CuAuZnGeSe₄ [I4̄]; HSE06; electron effective mass: 0.07 m_0
In₃GaP₃As [Amm2], under biaxial strain of +2% in the (001) plane; GGA-PBEsol; E_strained − E_unstrained: 5.518 meV per atom; average of the two in-plane principal stresses (tension taken as positive): 1.755 GPa
PtMnS₄ [P2/m]; r2SCAN+rVV10 (remark: not the ground state; doubtful: the gap is so narrow that the bands may be inverted); electron effective mass: 0.39 m_0
TaTiCN [Pmn21]; mBEEF (remark: doubtful: it includes the strain energy of another functional's geometry); E_form: -1.02 eV per atom
Cu₂CdSiS₂Te₂ [C2], uniaxial strain ∥ [001]: -1%; GGA-PBEsol; cell volume per atom: 22.5 A^3/atom
Sb₂Se₂Te [R3m], uniaxial strain ∥ [0001]: -2%; LDA; cell volume per atom: 27.2 A^3/atom [experiment: unstrained Sb2Se2Te (R3m): volume 28.79 Å³/atom (diffraction)]
Ba₄S₃O [C2/m]; GGA-PBEsol; cell volume per atom: 28.1 A^3/atom
InGaPBi [Cc]; MACE-MPA-0 (machine-learned potential); compression modulus: 49 GPa
Li₄HF₃ [Pm3̄m], shear strain of +1.5% between the [110] and [001] directions; r2SCAN+D4; total (electronic + ionic) dielectric constant: 9.0
HfS2 [Pca21]; GGA-PBEsol; lowest q = 0 optical phonon frequency ν_opt (minus sign if imaginary): 68.05 1/cm
dibismuth tetroxide [C2/c], +3% strain along the [001] axis, no transverse cell relaxation; r²SCAN; mean nearest-neighbor separation: 2.115 angstrom; shortest O nearest-neighbour distance: 2.097 angstrom; longest O bond length in the first coordination shell: 2.352 angstrom
CuCdAlTe3 [Cm]; GAM; lowest q = 0 optical phonon frequency ν_opt (minus sign if imaginary): 43.00 1/cm
MgZnSi [F-43m], on the lattice of MgZnGa; AM05 (remark: without LO-TO splitting); highest phonon wavenumber at q = 0 (without LO–TO splitting): 227 1/cm
Rh₄NiRuAl₆ [I4/mmm]; PET-OMat-S (machine-learned potential); lowest q = 0 optical phonon frequency ν_opt (minus sign if imaginary): 114.6 1/cm
potassium cuprate(III) [Cmcm]; HSE06; calculated smallest direct gap: 3.326 eV
Na₂BaO₂ [P3̄m1]; BEEF-vdW; second-order elastic constant C33: 91.32 GPa; second-order elastic constant C44: 36.34 GPa; ν_VRH: 0.256; longitudinal wave speed cL in a polycrystal: 4.885 km/s; S-wave velocity of the polycrystalline material: 2.797 km/s; Debye temperature derived from elastic moduli: 355.7 K